Simulation summary

Calculations on tetragonal Ti₂SrBaO₆ (No. 123) with GLLB-SC yield an average electron effective mass of 0.76 m_e. Experimentally, WMoS2Se2 (alloy, P63/mmc) has an optical gap of 1.74 eV (nanostructure, UV-Vis absorbance). Calculations on WMoS2Se2 (P3m1) (-1.5% biaxial strain in the (0001) plane) with GW (G0W0 from PBE) yield a calculated energy band gap of 1.19 eV. Calculations on tetragonal Ti₂BiLuO₆ (No. 123) (under 6 GPa) with DFT-LDA yield a calculated energy band gap of 0.00 eV. With RPBE, we obtain for tetragonal NbTaNa₂O₆ (No. 83) (remark: doubtful: it includes the strain energy of another functional's geometry) an enthalpy of formation of -2.42 eV per atom. With PBEsol+D3(BJ), we obtain for trigonal Al₃AsSb₂ (No. 156) a hole effective mass (harmonic mean over directions) of 0.203 m_e. Experiment gives unstrained SiO2 (quartz, P3121) a band gap of 9.0 eV (approximate). With DFT (PBE), we obtain for alpha-quartz SiO₂ (+2% [0001] uniaxial strain) a calculated energy band gap of 5.61 eV. Calculations on monoclinic GaAlIn₂Sb₃As (No. 8) with PET-OMat-S (machine-learned potential) yield a V/N of 31.4 A^3/atom. With DFT (PBEsol), we obtain for monoclinic Ni₃FeB₄ (No. 6) (+3.6% [010]/[001] shear strain) a total magnetic moment per atom of 0.06 μ_B/atom. Calculations on WMoTeSe3 (P1) (+2% uniaxial strain along [001]) with DFT-LDA yield a hole effective mass (harmonic mean over directions) of 1.016 m_e. Calculations on tetragonal Ni₆SbS₂ (No. 107) with MACE-MPA-0 (machine-learned potential) yield a compression modulus of 127 GPa. With WC, we obtain for cubic Si₄GeC₃ (No. 215) (remark: doubtful) a density of states N(E) averaged over approximately EF ± 0.2 eV of 0.123 states/eV per atom. With DFT (PBEsol), we obtain for cubic GaLa₃N₄ (No. 221) a density of 6.764 g/cm^3, an average distance from each atom to its closest neighbor of 2.553 Å, a lattice parameter along the a axis of 5.107 Å and a mean La-site bond distance (CN = 6) of 2.553 Å. Calculations on monoclinic Ti₂ZrPb₃O₉ (No. 6) (under biaxial strain of +2.25% in the (001) plane, other dimensions fixed) with DFT (PBEsol) (remark: doubtful) yield an average electron effective mass of 1.07 m_e. With DFT-LDA, we obtain for monoclinic SnSi₂CGe₂ (No. 8) a calculated energy band gap of 0.00 eV. Calculations on rhombohedral GeSi₆ (No. 160) (biaxially strained by -1% in the (0001) plane) with TPSS yield a hole effective mass (harmonic mean over directions) of 0.225 m_e. Calculations on orthorhombic Zr₂LaCsO₆ (No. 38) (-1% [010] uniaxial strain) with DFT (PBE) yield a lattice parameter along the a axis of 8.424 Å, a b lattice parameter of 5.882 Å, a c-axis length of 6.013 Å, a density of 6.134 g/cm^3, an average distance from each atom to its closest neighbor of 2.210 Å and a shortest Cs–neighbor distance in the first coordination shell of 2.941 Å. Calculations on monoclinic ZrHfO₄ (No. 14) with DFT-LDA yield a calculated energy band gap of 3.68 eV. Calculations on Y5Ni2Bi (I4/mcm) (+2.4% biaxial strain in the (001) plane, other dimensions held) with DFT (PBEsol) (remark: doubtful: the average over energy may be far from the value at the Fermi level itself, and can even change the other way) yield a density of states N(E) averaged over approximately EF ± 0.4 eV of 1.073 states/eV per atom. Calculations on cubic MoTi (No. 221) with r2SCAN meta-GGA yield a density of 7.586 g/cm^3, an average distance from each atom to its closest neighbor of 2.734 Å, a lattice parameter along the a axis of 3.158 Å and a shortest interatomic distance involving Mo of 2.734 Å. Calculations on orthorhombic Ti₂ZrN₃ (No. 71) (-3% [010] uniaxial strain) with DFT (PBE) yield a distance from Ti to its farthest first-shell neighbor of 2.242 Å and an average transverse strain of 0.748 %. Calculations on tetragonal NiCo₂Fe₃ (No. 123) with DFT (PBEsol) yield a density of states N(E) averaged over approximately EF ± 0.2 eV of 1.064 states/eV per atom, a near-EF spin polarization of -70.47 % and a maximum spin magnetic moment on a single atom of 2.775 μ_B. Calculations on orthorhombic W₂TaN₃ (No. 38) (biaxially strained by +3% in the (100) plane) with LAK yield a density of states N(E) averaged over approximately EF ± 0.2 eV of 0.478 states/eV per atom. With PBE+D3, we obtain for monoclinic Ge₈Si₇C (No. 8) (-0.8% [001] uniaxial strain) a density of states N(E) averaged over approximately EF ± 0.4 eV of 0.079 states/eV per atom. With DFT (PBEsol), we obtain for tetragonal MoPbO₂S (No. 123) an enthalpy of formation of -1.18 eV per atom.